Q: What does LDA give for a neutral missing phosphorus atom (next to 4 Al) in BAl3P2As2 in P3m1 (32-site supercell) (remark: doubtful: the moment doesn't fit the electron count, so bands are partly filled on this k-mesh)?
A: The total spin moment m_s of the cell is 0.758 μB and the maximum spin magnetic moment on a single atom is 0.151 μB.

Q: What does HSE06+D3(BJ) give for orthorhombic antiperovskite Ca3NAs?
A: The theoretical VBM–CBM gap is 1.7 eV.

Task: estimate the PET-OMat-S (machine-learned potential) result for the Heusler SnNi2Li(110) surface (6.4 Å slab).
Answer: specific surface energy 1.1 J m⁻²

Q: What does PBEsol give for Ga2Hf in I4_1/amd?
A: The lattice parameter a is 4.006 Å, the c-axis lattice parameter is 25.21 Å, the density is 10.44 g cm⁻³, the average nearest-neighbour interatomic distance is 2.748 Å and the shortest interatomic distance is 2.735 Å.
Experiment gives it a = 4.046, c = 25.446 Å (Ga2Hf type).

Q: What does PBE give for TaBiO4 in Cmmm?
A: The lattice parameter a is 7.257 Å, the length of lattice vector b is 7.396 Å, the c-axis lattice parameter is 3.251 Å, the density is 8.639 g cm⁻³, the average nearest-neighbour interatomic distance is 2.057 Å and the average distance d_avg from Ta to the 6 nearest atoms is 2.030 Å.
In the lab, TaBiO4 (phase not stated) shows a density of 9.149 g/cm³ (from XRD lattice parameters).

Q: What does r2SCAN+rVV10 give for a magnesium-on-antimony substitution (site 1 of 2) in Sn2Sb2Te5 in R3m (Mg doping level: 12.5%)?
A: The theoretical HOMO-LUMO gap is 0.000 eV.

Task: estimate the r2SCAN+rVV10 result for the CuIr(11-20) surface in R-3m (8.0 Å slab).
Answer: theoretical VBM–CBM gap 0.0 eV

Task: estimate the PBEsol result for a neutral Cd vacancy (site 4 of 5) in Cd5S3SeTe in Cm (30-atom cell, from the pure elements).
Answer: formation enthalpy 3.5 eV

Q: What does PBEsol give for a boron-on-carbon substitution in ZrHfC2 in R-3m (1/14 substitution)?
A: The lattice parameter a is 3.288 Å, the c-axis lattice parameter is 16.09 Å, the average bond length at the dopant site (6 nearest neighbors) is 2.369 Å and the ΔV_atom/V_atom is 0.720 %.

Q: What does PBEsol give for WGeSi in Cmcm?
A: The enthalpy of formation is -0.2 eV/atom.

Q: What does PBE+D3(BJ) give for a nanosheet of MoPI in P6_3mc (N = 5 layers)?
A: The cleaving energy is 1.3 J m⁻².

Q: What does PBE+D3(BJ) give for the CuPt-ordered GaInAs2(11-20) surface in R3m (8.3 Å slab) (remark: doubtful: it includes the strain energy of another functional's geometry)?
A: The specific surface energy is 0.7 J m⁻².

Task: estimate the PBE0 result for the neutral tantalum self-interstitial in Ta2ScLuO8 in P2 (24-site supercell).
Answer: theoretical widest gap in the density of states around E_F 3.449 eV, theoretical HOMO-LUMO gap 1.763 eV, total spin moment m_s of the cell 1 μB and maximum spin magnetic moment on a single atom 0.284 μB

Task: estimate the vdW-DF-C09 result for a nanosheet of rhombohedral GeSe (1L) (remark: doubtful).
Answer: ionisation energy 6.1 eV
When GeSe (orthorhombic (GeS-type, Pnma)) is measured, the ionisation energy is 5.47 eV (photoemission).

Task: estimate the PBEsol result for the Ca3BN3(110) surface in P4/mmm (5.0 Å slab).
Answer: ionisation energy 2.9 eV

Q: What does PBEsol give for the PdPtFe2(110) surface in Pmmm (8.7 Å slab)?
A: The work function φ is 5.0 eV.

Task: estimate the PBE result for a neutral N vacancy in TiTaCN in R3m (28-atom cell).
Answer: mean outward displacement of first-shell atoms from the defect site 0.053 Å and maximum host-atom displacement 0.087 Å

Task: estimate the PBE result for L10 AgPd in P4/mmm.
Answer: polycrystalline transverse sound velocity 1.899 km/s and Debye temperature from elastic wave velocities 249.8 K

Q: What does PBEsol give for the monoclinic GaInO3(100) surface in C2/m (6.4 Å slab)?
A: The CBM depth below vacuum is 4.8 eV.

Q: What does HSE06@PBE give for the (0001) surface of SiSn in R-3m (6.9 Å film, hydrogen-capped)?
A: The ionisation energy is 5.0 eV.

Q: What does r2SCAN give for Ge2N2O in Cmc2_1?
A: The cell volume per atom is 14 Å^3/atom.
When Ge2N2O (Cmc21) is measured, the volume is 13.68 Å³/atom (diffraction).

Task: estimate the PBEsol result for a magnesium-on-copper substitution (next to 3 Ag and 8 Al) in Al6Cu2AgCo in P3m1 (1/6 substitution).
Answer: lattice parameter a 4.177 Å, c-axis lattice parameter 10.12 Å, average bond length at the dopant site (11 nearest neighbors) 2.739 Å and ΔV_atom/V_atom 2.901 %

Task: estimate the PBEsol result for an antimony-on-tin substitution in Sn3SiO8 in R-3 (1/6 substitution) (remark: doubtful: the moment doesn't fit the electron count, so bands are partly filled on this k-mesh).
Answer: total spin moment m_s of the cell 0.529 μB and maximum spin magnetic moment on a single atom 0.145 μB

Task: estimate the LDA result for a sheet of 2H-SnS2 in P-3m1 (2 layers).
Answer: ionisation energy 6.8 eV
In the lab, SnS2 (P-3m1) shows an ionisation energy of 6.44 eV (single crystal, 300 K, slight surface contamination, possible band bending, XPS).

Q: What does PBE give for a slab model of the (11-20) surface of AlBN2 (film thickness ~8 Å, {110}-oriented with respect to the parent cubic axes, As in place of the outermost Al)?
A: The ionisation energy is 5.9 eV.

Task: estimate the PBEsol result for the TiO2(001) surface in Pnma (18.1 Å slab).
Answer: CBM depth below vacuum 4.0 eV
Experiment gives TiO2 (phase not stated) an electron affinity of 4 eV.

Task: estimate the PBE result for the vacancy-ordered double perovskite PbCs2Cl6(111) surface in Fm-3m (6.3 Å slab).
Answer: specific surface energy 0.1 J m⁻²

Q: What does r2SCAN give for a slab model of the (110) surface of InAgYNa (about 8 Å thick, with thallium in place of the outermost indium)?
A: The work function φ is 3.4 eV.

Q: What does PET-OMat-S (machine-learned potential) give for Ti3NbN4 in I4/mmm?
A: The single-crystal elastic constant C44 is 120.4 GPa.

Task: estimate the RPBE result for a neutral missing copper atom in CuBaP in P6_3/mmc (24-site supercell).
Answer: electronic DOS in a window of about ±0.4 eV centered on the Fermi energy 0.277 states/eV per atom

Q: What does PBE give for neutral interstitial oxygen in AlGaP2 in R3m (28-atom supercell under +4.5% (0001) biaxial strain ({111} of the parent cubic lattice), pure-element chemical potentials) (remark: doubtful: it includes the strain energy of another functional's geometry)?
A: The formation enthalpy is -2.0 eV.

Q: What does PBE+D3(BJ) give for MgHgI4 in P21/m?
A: The average distance d_avg from Hg to the 4 nearest atoms is 2.842 Å.